Calculations on Zn₂As₂O₇ (C2/m) (+2% uniaxial strain along [010]) with HSE06@PBE yield a calculated band gap of 4.11 eV.
Calculations on PdCuSnBi (Pmm2) with WC yield a calculated band gap of 0.00 eV.
Calculations on InGa₃Se₃S (P3m1) (+1% biaxial strain in the (0001) plane) with optB88-vdW yield a calculated band gap of 0.45 eV.
Calculations on cubic SrTiO₃ (+2% biaxial strain in the (001) plane) with GW (G₀W₀@LDA) yield a calculated band gap of 3.23 eV. In experiments on unstrained SrTiO3 (Pm-3m), the band gap is 3.2 eV (powder, photoelectrochemical photocurrent spectrum).
With rev-vdW-DF2, we obtain for W4Se5Te3 (P3m1) a calculated band gap of 0.00 eV.
Calculations on Al₃SbAs₂O₁₂ (C2) with DFT-PBEsol yield a calculated band gap of 3.11 eV.
Calculations on MgSiN₂ (P6̄m2) with revTPSS yield a calculated band gap of 0.00 eV. As measured, MgSiN2 (Pna21) has a band gap of 5.6 eV (X-ray emission and absorption).
With DFT (LDA), we obtain for Zr₄GeAs₇ (Pm) a calculated band gap of 0.00 eV.